crystal & space group & system & functional & remark & result & experiment \\
\hline
clausthalite (PbSe) & - & under an applied pressure of 4 GPa & DFT-PBE & - & bulk modulus 64 GPa & PbSe (rock salt, Fm-3m): bulk modulus = 47.9 GPa (298 K, high-pressure neutron powder diffraction) \\
body-centered cubic Na & - & (110) in-plane biaxial strain of +1% & rVV10 & - & volume 35.0 Å³/atom & unstrained Na (Im-3m): volume = 37.71 Å³/atom (5 K, diffraction) \\
2H-ScCuO$_2$ & P6$_3$/mmc, hexagonal & - & DFT-PBEsol & without LO-TO splitting & highest zone-center phonon frequency 745 cm-1 & - \\
antifluorite Mg$_2$Si & - & [001] axis strained by +3%, remaining dimensions unchanged & DFT-PBE & doubtful: the gap is so narrow that the bands may be crossed or inverted & computed smallest direct gap 1.729 eV & unstrained Mg2Si (Fm-3m): smallest direct gap = 2.17 eV \\